Within SevenNet-0 (machine-learned potential), Ag2Zn5Al (Pbam, no. 55) is found to have a volume of 16 Å³/atom.
Within PET-MAD-S 1.6 (machine-learned potential), CoIn3 (P42/mnm) (+0.8% biaxial strain in the (100) plane) is found to have a volume of 21 Å³/atom. Experimentally, unstrained CoIn3 (P42/mnm) has a volume of 20.70 Å³/atom (diffraction).
Within SevenNet-0 (machine-learned potential), Ac2SeH4 (R-3m, no. 166) is found to have a volume of 18 Å³/atom.
Within PBEsol, CaGe2O5 (P-1) (at 12 GPa) is found to have a volume of 11 Å³/atom. In experiments on CaGe2O5 (P-1) at ambient pressure, the volume is 11.35 Å³/atom (diffraction).
Na3CrH6 (C2/m, no. 12) was studied in PBEsol, where its volume equals 11 Å³/atom.
Within r2SCAN, Bi2Si3O9 (P63/m, no. 176) (ε_[1-100] = -2.4%, uniaxial) is found to have a volume of 14 Å³/atom.
K4TlInCl6 (C2/m, no. 12) (biaxial ε∥ = +0.5%, (010) plane) was studied in HSE06, where its volume equals 33 Å³/atom.
Within SCAN+rVV10, chalcopyrite CdSiAs2 (I-42d) (at 2 GPa) is found to have a volume of 23 Å³/atom.
La4Tl3 (R-3, no. 148) was studied in PET-MAD-S 1.6 (machine-learned potential), where its volume equals 31 Å³/atom.
C3S8 (P-1, no. 2) was studied in HSE06+D3(BJ), where its volume equals 20 Å³/atom. Experiment gives it a volume of 20.98 Å³/atom (diffraction).
Within rVV10, C22H14N2 (P21/c, no. 14) (pressure: 6 GPa) is found to have a volume of 8 Å³/atom. In experiments on C22H14N2 (P21/c) at ambient pressure, the volume is 9.59 Å³/atom (293 K, diffraction).
Within PBEsol, K2MnGeF6 (R-3) is found to have a volume of 15 Å³/atom.